Simulation summary

| compound | space group | theory | calculated Eg [eV] | experimental value |
|---|---|---|---|---|
| HfMnSe₅Sr₂ | No. 36 | HSE06 | 1.4 | - |
| C12H12CdCl2N2 | C2/c | HSE06 | 3.7 | - |
| Au₂Pd₃Sn₂ | No. 12 | HSE06 | 0.0 | - |
| ordered Na₀.₅Li₀.₅AcTe₂ | No. 10 | HSE06 | 2.0 | - |
| AgBrFRb | No. 187 | HSE06 | 2.8 | - |
| LiCmSe₂ | No. 141 | HSE06 | 2.5 | - |
| spinel CdAl2S4 | Fd-3m | HSE06 | 3.5 | CdAl2S4 (I-4): band gap 3.94 eV (single crystal, 85 K, transmittance and reflectance) |
| K2Ti2Se5 | C2/c | r2SCAN+rVV10 | 1.1 | - |
| Ba₂NiO₄ | No. 139 | HSE06 | 0.0 | - |
| Y2Ni4InSn3 | P-4m2 | r²SCAN | 0.0 | - |
| C₁₅H₁₇NO₂S | No. 2 | HSE06 | 4.5 | - |
| Bi₃NiTe | No. 11 | r2SCAN+rVV10 | 0.0 | - |
| Mg₃RhZn₈ | No. 160 | r²SCAN | 0.0 | - |
| Sc5Au2Si2 | Cmce | r²SCAN | 0.0 | - |
| ordered In₀.₅Ga₀.₅N | No. 122 | HSE06 | 1.5 | In0.5Ga0.5N (alloy, wurtzite, P63mc): band gap 1.75 eV (film, 295 K, optical absorption) |
| LuNpO4 | P4/mmm | r2SCAN+U | 0.9 | - |
| Pb2Ni(PO4)2 | P21/c | HSE06 | 5.1 | - |
| AcNaPb₂S₄ | No. 139 | HSE06 | 1.3 | - |
| AsBa₄P₂ | No. 122 | HSE06 | 0.0 | - |
| Cs2Ag2HfS4 | C222 | HSE06 | 3.2 | - |
| La2CdO2Se2 | P42/nmc | HSE06 | 3.0 | band gap 3.3 eV (tetragonal, approximate) |
| CsAgAu2Se2 | C2/m | HSE06 | 2.2 | - |
| FeIr₂Ni | No. 119 | HSE06 | 0.0 | - |
| ordered LaMg₀.₇₅Zn₀.₂₅ | No. 123 | r²SCAN | 0.0 | - |